Formula & Symmetry & System & Functional & Average volume per atom [Å³ per atom] & experiment \\
\hline
ordered Ge0.5Sn0.5C & P-6m2 & - & rev-vdW-DF2 & 17.5 & - \\
Cs4CdNi3F12 & R-3m & +3.6% biaxial strain in the (0001) plane & PET-OMat-S+D3(BJ) (machine-learned potential) & 17.8 & unstrained Cs4CdNi3F12 (R-3m): volume 16.70 Å³/atom (diffraction) \\
lead hafnium titanium oxide Pb2HfTiO6 & P4/mmm & at 2 GPa & MACE-MPA-0 (machine-learned potential) & 13.4 & - \\
terbium iron boride Tb4Fe13B4 & Cmmm & - & GGA-PBE & 14.2 & - \\